Simulation summary

C40 NbSi2 (P6222)
functional: RPBE
a-axis length: 4.835 angstrom
lattice constant c: 6.642 angstrom
lab value: a = 4.8, c = 6.59 Å (C40)

strontium iron oxide (SrFe12O19) (P63/mmc)
functional: LAK
a-axis length: 5.919 angstrom
lattice constant c: 23.203 angstrom
lab value: a = 5.78, c = 22.98 Å (diffraction)

Cs2MgGe3Se8 (P212121)
functional: rev-vdW-DF2
a-axis length: 7.681 angstrom
length of lattice vector b: 12.568 angstrom
lattice constant c: 17.928 angstrom
lab value: a = 7.663, b = 12.724, c = 17.772 Å (293 K, diffraction, on the paper's own axes)

SnP2S6 (R3)
functional: BEEF-vdW
a-axis length: 6.154 angstrom
lattice constant c: 20.887 angstrom
lab value: a = 5.999, c = 19.424 Å (layered rhombohedral R3, hexagonal setting)